At the AM05 level, Heusler TaCo<sub>2</sub>Al shows a density of states N(E) averaged over approximately E<sub>F</sub> ± 0.4 eV of 0.629 states/eV per atom, a spin polarization P close to the Fermi level of -4.07 % and a maximum site-projected spin moment of 0.916 μB. Experimentally, TaCo2Al (Fm-3m) has an ordered moment of 0.75 μB (for Co). According to r2SCAN+D3(BJ), a neutral Se vacancy defect (site 3 of 6) in titanium hafnium tantalum selenide TiHfTaSe<sub>6</sub> (space group P3m1) (36-atom cell) has a density of states N(E) averaged over approximately E<sub>F</sub> ± 0.4 eV of 0.456 states/eV per atom. According to r²SCAN, a K-for-La substitution in lanthanum iron aluminum carbide La<sub>2</sub>Fe<sub>2</sub>Al<sub>2</sub>C (space group C2/m) (1 in 8) has a density of states N(E) averaged over approximately E<sub>F</sub> ± 0.4 eV of 0.706 states/eV per atom. According to DFT-LDA, the nickel silicide Ni<sub>3</sub>Si<sub>4</sub> (space group R-3m) has a density of states N(E) averaged over approximately E<sub>F</sub> ± 0.4 eV of 0.315 states/eV per atom. According to DFT-LDA, intermetallic Cr<sub>2</sub>Co (space group I4/mmm) has a density of states N(E) averaged over approximately E<sub>F</sub> ± 0.4 eV of 1.003 states/eV per atom. At the DFT-LDA level, intermetallic MnFe<sub>3</sub> (space group P4/mmm) shows a density of states N(E) averaged over approximately E<sub>F</sub> ± 0.4 eV of 1.266 states/eV per atom, a spin polarization P close to the Fermi level of 34.68 % and a maximum site-projected spin moment of 2.175 μB. At the DFT-LDA level, the chromium copper carbide Cr<sub>2</sub>CuC (space group Pmmn) (remark: doubtful: the average over energy may be far from the value at the Fermi level itself, and can even change the other way) shows a density of states N(E) averaged over approximately E<sub>F</sub> ± 0.4 eV of 0.912 states/eV per atom. At the r2SCAN+SOC level, the lanthanum nickel boride LaNi<sub>4</sub>B (space group P-31m) shows a density of states N(E) averaged over approximately E<sub>F</sub> ± 0.4 eV of 0.552 states/eV per atom. According to BLYP, Ti<sub>2</sub>TaNbAl<sub>11</sub>Hg (space group P4/mmm) has a density of states N(E) averaged over approximately E<sub>F</sub> ± 0.4 eV of 0.444 states/eV per atom. According to HSE, W substituting for Mo in MoPt2Si3 (space group Pmc21) (1 in 4) has a density of states N(E) averaged over approximately E<sub>F</sub> ± 0.4 eV of 0.150 states/eV per atom. At the HSE level, S substituting for O in NiRh2O4 (space group I41/amd) (1 in 16) shows a density of states N(E) averaged over approximately E<sub>F</sub> ± 0.4 eV of 0.000 states/eV per atom, a net spin magnetization integrated over the cell of 8 μB and a maximum site-projected spin moment of 1.710 μB. At the MVS level, intermetallic IrIn<sub>5</sub> (space group Pmma) shows a density of states N(E) averaged over approximately E<sub>F</sub> ± 0.4 eV of 0.322 states/eV per atom. According to BEEF-vdW, the tantalum niobium tin telluride TaNbSnTe<sub>6</sub> (space group Cm) has a density of states N(E) averaged over approximately E<sub>F</sub> ± 0.4 eV of 0.572 states/eV per atom. According to r²SCAN, LaPd<sub>2</sub>SbP (space group Cmme) has a density of states N(E) averaged over approximately E<sub>F</sub> ± 0.4 eV of 0.360 states/eV per atom. At the GGA-PBEsol level, neutral Rh on the Ta site in intermetallic TaRh<sub>2</sub>Ga (space group P4/mmm) (32-atom cell) shows a density of states N(E) averaged over approximately E<sub>F</sub> ± 0.4 eV of 0.496 states/eV per atom. According to vdW-DF-cx, a Mg-for-Ti substitution in silver titanium hafnium sulfide Ag<sub>2</sub>Ti<sub>2</sub>HfS<sub>6</sub> (space group P-31m) (16.7% Mg) has a density of states N(E) averaged over approximately E<sub>F</sub> ± 0.4 eV of 0.482 states/eV per atom. According to r²SCAN, a neutral Ag vacancy in AgCu9 (space group Pmmm) (40-atom cell) has a density of states N(E) averaged over approximately E<sub>F</sub> ± 0.4 eV of 0.287 states/eV per atom. At the MS2 level, intermetallic HfZrTi<sub>2</sub>Al<sub>3</sub> (space group Amm2) shows a density of states N(E) averaged over approximately E<sub>F</sub> ± 0.4 eV of 0.623 states/eV per atom. At the GGA-PBEsol level, Fe substituting for Ru in WRuNi2 (space group I-4m2) (1 in 8) shows a density of states N(E) averaged over approximately E<sub>F</sub> ± 0.4 eV of 1.009 states/eV per atom, a spin polarization P close to the Fermi level of -2.18 %, a net spin magnetization integrated over the cell of 0.509 μB and a maximum site-projected spin moment of 0.649 μB. At the BEEF-vdW level, neutral Ge on the Ni site in strontium nickel germanide Sr<sub>3</sub>Ni<sub>4</sub>Ge<sub>4</sub> (space group I-43m) (33-atom cell) shows a density of states N(E) averaged over approximately E<sub>F</sub> ± 0.4 eV of 0.572 states/eV per atom. At the GGA-PBEsol level, a Ni-for-Al substitution in intermetallic Ag<sub>7</sub>Al (space group P4/mmm) (1 in 4) shows a density of states N(E) averaged over approximately E<sub>F</sub> ± 0.4 eV of 0.345 states/eV per atom. According to r2SCAN+D3(BJ), As3S2 (space group C2/m) (remark: doubtful: the cells may differ in a second way, such as a distortion that only some of them made, so their differences needn't come from the stated change) has a density of states N(E) averaged over approximately E<sub>F</sub> ± 0.4 eV of 0.444 states/eV per atom. At the MS1 level, the scandium arsenide Sc<sub>5</sub>As<sub>3</sub> (space group P6<sub>3</sub>/mcm) shows a density of states N(E) averaged over approximately E<sub>F</sub> ± 0.4 eV of 0.692 states/eV per atom. At the rVV10 level, a Br-for-Te substitution (site 3 of 6) in WMoSTe<sub>3</sub> (space group Pm) (1 in 12) shows a density of states N(E) averaged over approximately E<sub>F</sub> ± 0.4 eV of 0.363 states/eV per atom. At the GGA-PBEsol level, a neutral O vacancy defect (next to 2 Hf and 1 Nb) in titanium hafnium niobium oxide TiHf<sub>2</sub>NbO<sub>8</sub> (space group Cmmm) (24-atom cell) shows a density of states N(E) averaged over approximately E<sub>F</sub> ± 0.4 eV of 0.425 states/eV per atom, a spin polarization P close to the Fermi level of 41.73 %, a net spin magnetization integrated over the cell of 1.96 μB and a maximum site-projected spin moment of 0.345 μB. According to DFT-LDA, a Sn-for-Al substitution in intermetallic Ti<sub>5</sub>ZnAl<sub>2</sub> (space group C2/m) (1 in 8) has a density of states N(E) averaged over approximately E<sub>F</sub> ± 0.4 eV of 1.023 states/eV per atom. According to GGA-PBEsol, a neutral Y vacancy defect (next to 2 C and 1 N) in Y<sub>8</sub>C<sub>3</sub>N (space group R-3m) (24-atom cell) has a density of states N(E) averaged over approximately E<sub>F</sub> ± 0.4 eV of 0.814 states/eV per atom. According to HSE, NiRhCo8Pt (space group Cm) (remark: doubtful: the run may have ended in a false, metastable or unconverged electronic or spin state) has a density of states N(E) averaged over approximately E<sub>F</sub> ± 0.4 eV of 0.335 states/eV per atom, a spin polarization P close to the Fermi level of -35.76 % and a maximum site-projected spin moment of 2.252 μB. At the HISS level, a neutral C vacancy defect (next to 6 Zr) in Hf<sub>3</sub>Zr<sub>3</sub>C<sub>2</sub>N<sub>4</sub> (space group P3m1) (36-atom cell) shows a density of states N(E) averaged over approximately E<sub>F</sub> ± 0.4 eV of 0.221 states/eV per atom. At the GGA-PBEsol level, the hafnium vanadium molybdenum silicide HfV<sub>2</sub>Mo<sub>3</sub>Si<sub>3</sub> (space group Amm2) shows a density of states N(E) averaged over approximately E<sub>F</sub> ± 0.4 eV of 0.690 states/eV per atom and a mixing energy relative to HfMoSi and VMoSi in the P-62m structure of 25.74 meV per atom. At the r²SCAN level, a Zn-for-Cu substitution (site 1 of 4) in intermetallic Pt<sub>5</sub>Cu<sub>4</sub> (space group P1) (1 in 16) shows a density of states N(E) averaged over approximately E<sub>F</sub> ± 0.4 eV of 0.732 states/eV per atom. At the GGA-PBEsol level, an As-for-Ti substitution (site 2 of 2) in D024 TiPd<sub>3</sub> (space group P6<sub>3</sub>/mmc) (25% As) shows a density of states N(E) averaged over approximately E<sub>F</sub> ± 0.4 eV of 0.528 states/eV per atom.